Simulation summary

- W4S5Se3 (space group Pm): PBE+D3(BJ) (remark: doubtful) conduction-band effective mass 0.47 mₑ
- CaF2 (space group Fm-3m), +1% biaxial strain in the (001) plane, other dimensions held: PBEsol orientationally averaged effective hole mass (harmonic average) 1.971 mₑ
- monoclinic HfPtS4 (space group P2/m, monoclinic), under uniaxial strain of -1.6% in the [001] direction: PBE+D3(BJ) theoretical lowest direct bandgap 0.877 eV
- monoclinic Pb2ZrGeN4 (space group Cm, monoclinic), (100) plane strained biaxially by -2%: LDA orientationally averaged effective hole mass (harmonic average) 0.627 mₑ, strain energy per atom 6.602 meV atom⁻¹, average in-plane normal stress (+ tensile, − compressive) -3.418 GPa
- rhombohedral CoPd (space group R-3m, rhombohedral): MACE-MPA-0 (machine-learned potential) average volume per atom 13.5 Å³/atom
- PbFCl-type BaFCl: PBEsol bulk modulus B 48 GPa [experiment: bulk modulus = 44 GPa (single crystal, 298 K, ultrasonic pulse echo and Brillouin scattering)]
- monoclinic TaPtSe4 (space group P2/m, monoclinic): LDA density of electronic states g(E) within roughly 0.2 eV on either side of the Fermi level 0.545 states/eV per atom
- orthorhombic HfV3O8 (space group Pmmm, orthorhombic), (001)-plane biaxial strain: +4.5%, cell clamped out of plane: PBEsol maximum spin magnetic moment on a single atom 1.151 μB, average in-plane normal stress (+ tensile, − compressive) 21.51 GPa
- In4AlAs5 (space group R3m): PET-MAD-S 1.6+D3(BJ) (machine-learned potential) G_VRH 26.87 GPa, isotropic Young's modulus in the Voigt–Reuss–Hill (VRH) scheme 70.24 GPa, elastic stiffness constant C11 101.9 GPa, elastic stiffness constant C12 43.20 GPa, elastic stiffness constant C13 35.38 GPa, elastic stiffness constant C33 114.4 GPa
- monoclinic BaSeO (space group Cc, monoclinic): PBEsol formation energy from the elements -1.72 eV atom⁻¹
- monoclinic ordered Ta0.5Nb0.5AsP (space group Cm, monoclinic), under uniaxial strain of +3% in the [001] direction: SevenNet-0 (machine-learned potential) strain energy per atom 4.834 meV atom⁻¹, uniaxial stress (tension positive) 3.181 GPa
- monoclinic ZrPt3Si4 (space group Pm, monoclinic), (001) plane strained biaxially by +1.5%: PBEsol largest Pt–ligand distance in the first coordination shell 3.055 angstrom, ε⊥ (normal to the (001) plane) -1.938 %
- orthorhombic ordered Mg0.5Cd0.5S0.5Se0.5 (space group Pmm2, orthorhombic), under uniaxial strain of -0.5% in the [010] direction: PBE theoretical energy gap 1.69 eV
- Zn2NBr, 2D form: LDA (remark: without LO-TO splitting) highest phonon wavenumber at q = 0 (without LO–TO splitting) 643 cm^-1
- fluorite-type Al2Pt (space group Fm-3m): PET-OMat-S (machine-learned potential) bulk modulus B 132 GPa
- rhombohedral Cr7PbO12 (space group R-3, rhombohedral): PBE+U average volume per atom 10.5 Å³/atom